DFT results

We ran hybrid DFT (HSE06) on orthorhombic TiMo2 (space group #63) and found that its enthalpy of formation is -0.1 eV atom⁻¹.
We ran DFT (r2SCAN) on BaSrLa2Zn4Si4 (space group C2/m) and found that its enthalpy of formation is -0.6 eV atom⁻¹.
We ran TM on rhombohedral CuSnAsSb (space group #160) and found that its atomic volume is 25 A^3/atom.
When ZnTe (space group F-43m) is calculated with DFT (r2SCAN), the atomic volume is 29 A^3/atom. Experimentally, it has a volume of 28.22 Å³/atom (diffraction).
When trigonal TaHfS3Se (space group #156) (in the VHfS3Se lattice) is calculated with r2SCAN+rVV10 (remark: without LO-TO splitting), the highest optical phonon frequency at Γ is 358 cm⁻¹.
When YNi2In (space group R-3m) is calculated with r2SCAN-L, the atomic volume is 18 A^3/atom.
We ran DFT-PBEsol on orthorhombic SiO2 (space group #33) and found that its enthalpy of formation is -2.9 eV atom⁻¹. When SiO2 (alpha quartz, P3121) is measured, the formation enthalpy is -910.94 kJ/mol.
When Hf2LiIn (space group P4/mmm) is calculated with HISS, the bulk modulus is 92 GPa.